First-principles data

HfTa5N6 (space group P-6m2, no. 187), on the lattice of HfZr5N6 by GGA-PBEsol → ρ_ph(300 K) in the ab plane 53.53 μΩ-cm, phonon-limited electrical resistivity ρ_c at room temperature 79.85 μΩ-cm, EPC constant λ 0.561, electron MFP at room temperature 3.981 nm
ScMg6Y (space group P4/mmm) by PET-MAD-S 1.6 (machine-learned potential) → frequency of the lowest Γ-point optical mode (negative values denote imaginary frequencies) 93.11 cm-1
tetragonal scheelite BiVO4, +2% uniaxial strain along [001], other dimensions held by r²SCAN → frequency of the lowest Γ-point optical mode (negative values denote imaginary frequencies) 27.76 cm-1, one-third of the trace of the high-frequency dielectric tensor 6.357, direction-averaged n(0) 2.521, signed birefringence (n_ε − n_ω) -0.206; vs experimental value: unstrained BiVO4 (phase not stated): refractive index 2.45 (at 670 nm, mean index)
Al3Ga3P4As2 (space group P3m1, no. 156) by GGA-PBEsol → ε(0) 12
hcp Lu, +3% biaxial strain in the (11-20) plane, other dimensions held by GGA-PBEsol → calculated bandgap energy 0.0 eV; vs experimental value: unstrained Lu (P63/mmc): band gap 0 eV (a metal, no gap)
MgHg2Te3 (space group Imm2, no. 44) by GGA-PBEsol → formation enthalpy -0.4 eV per atom
hexagonal WC, -1.5% biaxial strain in the (11-20) plane by r²SCAN (remark: without LO-TO splitting) → highest phonon wavenumber at q = 0 (without LO–TO splitting) 649 cm-1
ordered In0.25Al0.75N (space group Amm2, no. 38), -2.4% uniaxial strain along [100] by PET-OMat-S (machine-learned potential) → mean atomic volume 12 Å³ per atom
Mg6CdZnTe8 (space group P4/mmm, no. 123) by GGA-PBEsol (remark: doubtful) → DOS near E_F (about ±0.4 eV) 0.290 states/eV per atom
In3Al3NP5 (space group P3m1, no. 156), at 3 GPa by GFN1-xTB (tight binding) (remark: without LO-TO splitting) → highest phonon wavenumber at q = 0 (without LO–TO splitting) 453 cm-1
C40 CrSi2 (space group P6222, no. 180), -3% biaxial strain in the (0001) plane by HSE → perpendicular strain ε_⊥ along the (0001) normal 1.648 %
ordered Cd0.75Hg0.25Se (space group P-43m, no. 215) by mBJ → calculated bandgap energy 1.4 eV